Simulation summary

Compound	Symmetry	System	Method	Remark	Volume [Å³ per atom]	experiment
PbAu2P2	Cmcm, orthorhombic	-	DFT (PBE)	-	22	volume 20.64 Å³/atom (diffraction)
alpha-lead dioxide	Pbcn, orthorhombic	-	PET-OMat-S (machine-learned potential)	-	14	volume 13.49 Å³/atom (diffraction)
t-selenium	-	+0.8% biaxial strain in the (0001) plane	r²SCAN+D3(BJ)	-	27	unstrained Se (P3121): volume 27.26 Å³/atom (diffraction)
ReMo	Cmm2, orthorhombic	at 3 GPa	PET-OMAD-S (machine-learned potential)	-	15	-
Pb2SSe	R-3m, rhombohedral	+1% biaxial strain in the (11-20) plane	DFT (PBE)	-	29	-
wurtzite CdTe	P63mc	-0.5% uniaxial strain along [0001]	MACE-MPA-0+D3(BJ) (machine-learned potential)	-	35	unstrained CdTe (F-43m): volume 34.01 Å³/atom (diffraction)
cubic boron arsenide	-	-	revTPSS	-	14	volume 13.63 Å³/atom (diffraction)
Sn2SSe	Amm2, orthorhombic	-	DFT-LDA	-	24	-
andalusite (Al2SiO5)	-	-	MACE-MPA-0 (machine-learned potential)	-	11	volume 10.71 Å³/atom (295 K, diffraction)
Cs3Cl2Br	Immm, orthorhombic	-1.2% uniaxial strain along [100]	DFT (PBEsol)	-	43	-
Fe4SrKAs4	C2/m, monoclinic	-	DFT (PBE)	-	19	-
AlRe3	R-3m	-	DFT (PBEsol)	-	14	-
CuRh	Pm-3m, cubic	-	PET-OMat-S (machine-learned potential)	-	13	-
AlGa2ScO6	Cm, monoclinic	+0.75% biaxial strain in the (100) plane	DFT (PBE)	-	11	-
Ni2Cu3	C2/m	-	MACE-MPA-0 (machine-learned potential)	-	12	-
SnHfSe4	P2/m, monoclinic	-	optB88-vdW	-	27	-
Zn3Rb2GeAs4	C222, orthorhombic	-	DFT (PBEsol)	-	24	-
SrBaNF	R3m, rhombohedral	-	SevenNet-0 (machine-learned potential)	-	22	-
kesterite CZTSe	-	+2% biaxial strain in the (100) plane	DFT (PBEsol)	-	23	unstrained Cu2ZnSnSe4 (I-42m): volume 22.93 Å³/atom (diffraction)
SbFeO3	R3c, rhombohedral	-	DFT (PBEsol)	not the ground state	13	-
Mo3Nb3C4	P4mm, tetragonal	at 5 GPa	PET-OMAD-S (machine-learned potential)	-	12	-
Ni3Al4	C2/m	-	DFT (PBEsol)	-	14	-
Mo2WNbSe8	P3m1, trigonal	at 4 GPa	GFN1-xTB (tight binding)	-	18	-
Si4C3Ge	Amm2, orthorhombic	-2% uniaxial strain along [001]	PET-OMat-S (machine-learned potential)	-	13	-
SiGe7	Pmm2, orthorhombic	-1% biaxial strain in the (100) plane	DFT (PBE)	-	23	-
Zn3SeTe2	P3m1	-	Stillinger-Weber (force field)	-	26	-
ZnMgO2	Cm, monoclinic	-	MACE-MPA-0 (machine-learned potential)	-	12	-
GaInCu2O4	P-3m1, trigonal	at 3 GPa	DFT (PBEsol)	-	12	-
Ru2MoNb	P4/mmm, tetragonal	+0.75% biaxial strain in the (100) plane	MS2	-	15	-
GaIn6SbAs6	R3m, rhombohedral	-	WC	-	29	-
FeCo	Cmmm, orthorhombic	-3% biaxial strain in the (001) plane	DFT (PBE)	-	11	unstrained FeCo (Pm-3m): volume 11.66 Å³/atom (diffraction)
SrHfO3	P4/mbm	+1.5% uniaxial strain along [110]	r2SCAN meta-GGA	-	14	-